Within HISS, orthorhombic Ga2NP(110) (Pmc21, No. 26) (9.1 Å thin film) is found to have a computed band-gap energy of 2.68 eV. monoclinic Ni3Pd5Se8 (C2/m, No. 12) was studied in DFT (r2SCAN), where its computed band-gap energy equals 0.00 eV. CaPdGa2Ge (I4mm) was studied in DFT (LDA), where its computed band-gap energy equals 0.00 eV. Within hybrid DFT (HSE06), the (100) surface of Sr2Pt4Si3 (I-4m2) (4.1 Å film) is found to have a computed band-gap energy of 0.00 eV. tetragonal VHfTaC3(110) (I4mm, No. 107) (6.6 Å thin film) was studied in HSE03, where its computed band-gap energy equals 0.00 eV. orthorhombic Sr2Ca2SO3 (Imm2, No. 44) was studied in vdW-DF-C09, where its computed band-gap energy equals 2.65 eV. The (010) surface of TaAs2 (C2/m) (10.1 Å film) was studied in HISS, where its computed band-gap energy equals 0.00 eV. triclinic TiS2I2 (P-1, No. 2) was studied in rVV10, where its computed band-gap energy equals 0.62 eV. Within DFT (LDA), a 2D sheet of monoclinic PtSSe (C2/m, No. 12) (3 monolayers) is found to have a computed band-gap energy of 0.56 eV. A (100) thin film of HfGeTe (~10 Å thick, outermost Ge replaced by Pb) was studied in HSEsol+SOC, where its computed band-gap energy equals 0.00 eV. hexagonal ordered Ta0.875Nb0.125N (P-6m2, No. 187) was studied in DFT-PBEsol, where its computed band-gap energy equals 0.00 eV. Within hybrid DFT (HSE06), orthorhombic Cu3BiS4(110) (Pmn21, No. 31) (9.9 Å thin film) is found to have a computed band-gap energy of 0.00 eV. BaRh2F12 (P-1) was studied in PBEsol+DMFT, where its computed band-gap energy equals 0.46 eV. Within hybrid DFT (HSE06), a (10-10) thin film of Fe3Sn (slab thickness of about 9 Å) is found to have a computed band-gap energy of 0.00 eV. Cu3Pd3Au6In4 (Fmmm) was studied in DFT-PBEsol, where its computed band-gap energy equals 0.00 eV. A (10-10) film of GdPdSb (about 8 Å thick, with Ni for the outermost Pd) was studied in hybrid DFT (HSE06) (remark: doubtful), where its computed band-gap energy equals 0.41 eV. A (10-10) thin film of Ba2YS3 (roughly 14 angstroms thick, using the ordered phase's crystallographic axes, outermost barium atoms replaced by lead) was studied in hybrid DFT (HSE06), where its computed band-gap energy equals 0.00 eV. Within hybrid DFT (HSE06), monoclinic Mn2CoS2O4 (Cm, No. 8) is found to have a computed band-gap energy of 0.00 eV. In experiments on bulk WP2 (Cmc21), the band gap is 0 eV (a metal, no gap). beta-WP2(100) (4.7 Å thin film) was studied in HISS, where its computed band-gap energy equals 0.00 eV. rhombohedral Co2ZnSn4 (R-3m, No. 166) was studied in hybrid DFT (HSE06), where its computed band-gap energy equals 0.00 eV. Within HSE03, cubic MgPtNiAl(110) (F-43m, No. 216) (17.0 Å thin film) is found to have a computed band-gap energy of 0.00 eV. CsRbIn2As2O (Cm) was studied in vdW-DF3-opt2, where its computed band-gap energy equals 0.81 eV. Within OFR2, monoclinic Ti2SiWC4 (Cm, No. 8) is found to have a computed band-gap energy of 0.00 eV. Within HISS, a (010) thin film of Fe2P2O7 (~12 Å thick, outermost Fe replaced by Cr) is found to have a computed band-gap energy of 4.35 eV.